Computed values

HISS gives the (001) face of La2GaN3 (lanthanum gallium nitride) in No. 15 (11.9 Å thick film) a CBM depth below vacuum of 1.77 eV.
PET-OMat-S (machine-learned potential) predicts that CdZn4S3Se2 in No. 119 has a C44 of 35.16 GPa, a Voigt-Reuss-Hill Poisson ratio ν_VRH of 0.308, an aggregate compressional wave velocity VP of 4.556 km s⁻¹, a polycrystalline shear wave velocity of 2.398 km s⁻¹ and a ΘD (elastic) of 282.3 K.
As measured, SrSnO3 (Pnma) has a band gap of 3.9 eV (powder, 295 K, UV-Vis-NIR reflectance). HISS gives SrSnO3 (strontium tin oxide) in No. 74 a computed max. energy gap near EF of 4.828 eV and a computed E_LUMO − E_HOMO of 4.828 eV.
HSE predicts that a neutral Ga-on-Al antisite (next to 1 As and 5 P) in GaAl6P3As4 in P-1 (28-atom cell, from the pure elements) (remark: doubtful: it includes the strain energy of another functional's geometry) has a defect formation enthalpy ΔHf of 0.70 eV.
HSE gives Pb on the Sb site (site 1 of 3) in Au5Sb3 (gold antimonide) in No. 25 (substituted fraction x = 1/12) (remark: doubtful) a density of states within about 0.4 eV of the Fermi energy of 0.284 states/eV per atom.
PET-OMat-S+D3(BJ) (machine-learned potential) gives the (11-20) face of AgBr3 (silver bromide) in No. 166 (8.4 Å thick film) a surface energy σ of 0.17 J m⁻².
HSE predicts that the (11-20) face of Ca-Sc-Cu-Ga compound CaScCu2Ga2 in No. 164 (4.3 Å thick film) has a computed band-gap energy of 0.00 eV.
r²SCAN predicts that a neutral I-on-Br antisite in a sheet of AcFBrI (36-atom cell) (remark: doubtful) has a CBM depth below vacuum of 2.85 eV.
r2SCAN+D3(BJ) predicts that the Cu-In-Sn compound CuInSn in No. 129 (remark: doubtful: it includes the strain energy of another functional's geometry) has an enthalpy of formation of 0.00 eV/atom.
r²SCAN gives a neutral missing C atom in Al2C (aluminum carbide) in No. 194 (calculated in a cell of 54 atoms) a density of states within about 0.4 eV of the Fermi energy of 0.151 states/eV per atom.
LDA predicts that a neutral Ti-on-Mo antisite in Ti3MoAl2 in P-3m1 (54-atom cell) has a density of states within about 0.4 eV of the Fermi energy of 0.671 states/eV per atom.
GGA-PBEsol predicts that the Nb-Mo compound NbMo6 in No. 148 has a density of states within about 0.4 eV of the Fermi energy of 0.570 states/eV per atom.
rVV10+SOC predicts that the (110) surface of TiAuAl in I4mm (10.4 Å film) has a WF of 4.46 eV.
HSE gives Br substituting for P in La4GePTe2 in P2/m (1 in 4) a density of states within about 0.4 eV of the Fermi energy of 0.309 states/eV per atom.
rMS-RPBEl gives the Ta-W-Mo compound Ta2WMo in No. 225 a density of states within about 0.4 eV of the Fermi energy of 0.739 states/eV per atom.
GGA-PBEsol gives the (10-10) face of Ti-Pt-Cu compound Ti2Pt3Cu3 in No. 155 (10.1 Å thick film) a density of states within about 0.2 eV of the Fermi energy of 0.627 states/eV per atom.
Experimentally, undoped GeO2 (rutile, P42/mnm) has a band gap of 4.68 eV. HSE gives P substituting for O (site 2 of 3) in GeO2 in Ama2 (1 in 24) a computed max. energy gap near EF of 2.793 eV, a computed E_LUMO − E_HOMO of 2.793 eV, a total spin moment per cell of 1 μ_B and a largest local magnetic moment (spin contribution) of 0.495 μ_B.
When ZnTe (P63mc) is measured, the band gap is 2.3 eV (nanostructure, micro-photoluminescence of single nanowires at room temperature). DSH predicts that wurtzite ZnTe has a computed max. energy gap near EF of 2.671 eV and a computed E_LUMO − E_HOMO of 2.671 eV.
HSE predicts that the (10-10) face of La-Ru-Sn compound La6RuSn2 in No. 189 (14.5 Å thick film) (remark: doubtful: it includes the strain energy of another functional's geometry) has a surface energy σ of 0.84 J m⁻².
GGA-PBEsol gives a neutral missing Rh atom in Rh-Pt compound Rh2Pt in No. 139 (calculated in a cell of 27 atoms) a density of states within about 0.4 eV of the Fermi energy of 1.450 states/eV per atom.
r2SCAN+rVV10 gives a neutral Ru-on-Y antisite (8-fold site) in Y3Ru2Ni in P4/mmm (24-atom cell) a density of states within about 0.4 eV of the Fermi energy of 0.583 states/eV per atom, a spin polarization near the Fermi level of -2.61 %, a total spin moment per cell of 3.36 μ_B and a largest local magnetic moment (spin contribution) of 1.512 μ_B.
r²SCAN predicts that TiTa2Si4Ge2 in No. 1 has a density of states within about 0.4 eV of the Fermi energy of 0.261 states/eV per atom and a mixing enthalpy with respect to C222 TiTa2Ge6 and C222 TiTa2Si6 of 18.36 meV/atom.
HSE gives a neutral Hf-on-Pt antisite in MgHfPtZn in F-43m (32-atom cell, from the pure elements) (remark: doubtful: it includes the strain energy of another functional's geometry) a defect formation enthalpy ΔHf of 5.25 eV.
HSEsol gives the (100) face of BeCd3Te4 (beryllium cadmium telluride) in No. 121 (12.5 Å thick film) an E_vac − E_VBM of 5.96 eV.
r2SCAN+SOC predicts that Sb on the Te site (site 3 of 3) in a sheet of HfZr2Se3Te3 (substituted fraction x = 1/9) (remark: doubtful: it includes the strain energy of another functional's geometry) has a substitution energy E_sub of 1.56 eV.
HSE gives a neutral native S interstitial in LaAuS2 (lanthanum gold sulfide) in No. 7 (calculated in a cell of 32 atoms) a computed max. energy gap near EF of 2.712 eV and a computed E_LUMO − E_HOMO of 2.712 eV.
GGA-PBEsol gives the (11-20) face of Pt-Cu-In compound Pt2CuIn4 in No. 166 (6.4 Å thick film) a surface energy σ of 0.99 J m⁻².
LDA gives a neutral missing Sn atom in Pt-Cu-Zn-Sn compound PtCuZn3Sn2 in No. 194 (calculated in a cell of 42 atoms) a density of states within about 0.4 eV of the Fermi energy of 0.270 states/eV per atom.
SOGGA gives C substituting for O in Mg2GeO4 in Fd-3m (1 in 32) a total spin moment per cell of 1.999 μ_B and a largest local magnetic moment (spin contribution) of 0.805 μ_B.
SOGGA gives Ga substituting for Al in CaScAu4Al2 in R-3m (1 in 8) (remark: doubtful: it includes the strain energy of another functional's geometry) a substitution energy E_sub of 0.29 eV.
r2SCAN+D3(BJ) gives LaY4Se5 (lanthanum yttrium selenide) in No. 166 a cell volume per atom of 24.4 Å^3/atom.
GGA-PBEsol predicts that the (11-20) face of V-Mo compound V6Mo in No. 148 (11.1 Å thick film) has a surface energy σ of 3.14 J m⁻².